Crystal, Space group, Functional, Volume [Å³/atom], experimental value
Co₃F₄, Fd3̄m, r2SCAN+U, 12.5, -
ordered Ba₀.₅Sr₀.₅Hf₀.₅Zr₀.₅O₃, F4̄3m, DFT (r2SCAN), 14.4, -
Na3AgO2, Ibam, DFT (r2SCAN), 14.4, volume = 14.68 Å³/atom (diffraction)
NaZr₂TiF₁₁, C2/m, DFT (r2SCAN), 14.7, -
Li₂CaMgN₂, P2₁/m, DFT (r2SCAN), 12.2, -
HoNiC₂, Amm2, DFT (r2SCAN), 11.8, volume = 11.90 Å³/atom (diffraction)
Cs₂HfF₆, P3̄m1, r2SCAN+rVV10, 18.8, volume = 19.65 Å³/atom (diffraction)
Ti₂RhIrBi₂, P4̄m2, r2SCAN+D4, 20.2, -
ordered Rb₀.₅K₁.₅MnF₆, P4̄m2, r2SCAN+U, 15.4, -
SmOCl, P4/nmm, DFT (r2SCAN), 17.9, volume = 17.76 Å³/atom (diffraction)
TiNi, I4/mmm, DFT (r2SCAN), 13.4, TiNi (P21/m): volume = 13.68 Å³/atom (diffraction)
LiMo₆S₈, R3̄, DFT (r2SCAN), 18.2, -
Lu₂BiO₂, I4/mmm, DFT (r2SCAN), 19.0, -
ScPdIn, P6̄2m, DFT (r2SCAN), 19.3, -
CaMgNi₄H₄, Pmn2₁, DFT (r2SCAN), 9.7, -
α-Ta5Si3, I4/mcm, DFT-PBE, 16.0, volume = 15.76 Å³/atom (diffraction)
PdTlPb2, Cmce, DFT (r2SCAN), 25.6, -
Li₂MgPt₃O₈, R3̄m, DFT (r2SCAN), 11.3, -
NiSc₄BN₄, P4/nmm, DFT (r2SCAN), 10.9, -
AgCrO₃, C2/c, r2SCAN+U, 13.4, -
La₂MgMnNi₈, P4̄m2, DFT (r2SCAN), 14.6, -
Sr₃AsCl₃, Pm3̄m, r2SCAN+rVV10, 31.7, -
Cs₂Pb₃S₄, C2/c, r2SCAN+rVV10, 32.9, -
Li₁₃Sn₂, P3̄m1, DFT-PBE, 18.6, -